DFT results

rutile MoO2 (P42/mnm), at 5 GPa
functional: GGA-PBE
volume: 11 Å3/atom
measured: MoO2 (P42/mnm) at ambient pressure: volume = 11.02 Å³/atom (diffraction)

Al2InP2As (P3m1)
functional: GGA-PBEsol
volume: 23 Å3/atom